Within DFT-HSE06, orthorhombic KAuSe (#63) is found to have an atomic volume of 31.5 Å³/atom. Measurements on it find a volume of 29.27 Å³/atom (diffraction). Within DFT-PBEsol, wolframite-type InVO4 ((100) biaxial strain, ε = +2%) is found to have an atomic volume of 11.2 Å³/atom. Experimentally, unstrained InVO4 (Cmcm) has a volume of 13.53 Å³/atom (diffraction). tetragonal Mn2IrCo2PdAl2 (#99) was studied in SevenNet-l3i5 (machine-learned potential), where its atomic volume equals 13.0 Å³/atom. Within DFT-PBEsol, monoclinic ordered PbS0.25Se0.5Te0.25 (#12) is found to have an atomic volume of 28.9 Å³/atom. Within DFT-PBEsol, tetragonal CuInTe2 (#122) is found to have an atomic volume of 29.6 Å³/atom. When it is measured, the volume is 29.33 Å³/atom (diffraction). KCuSe (P63/mmc) was studied in PET-MAD-S 1.6 (machine-learned potential), where its atomic volume equals 24.3 Å³/atom. Measurements on KCuSe (P63/mmc) find a volume of 24.06 Å³/atom (diffraction). cubic perovskite BaNbO3 (#221) was studied in DFT (LDA), where its atomic volume equals 13.3 Å³/atom. In the lab, it shows a volume of 13.18 Å³/atom (diffraction). Within DFT-PBEsol, rhombohedral In6GaAs6Sb (#160) ((0001) biaxial strain, ε = +3.6%) is found to have an atomic volume of 29.8 Å³/atom.